Calculated properties

DFT-r2SCAN gives hexagonal LaZn3As3 (P63/mmc, #194) a volume of 22 Å3/atom. Experimentally, LaZn3As3 (Pnma) has a volume of 21.41 Å³/atom (296 K, diffraction).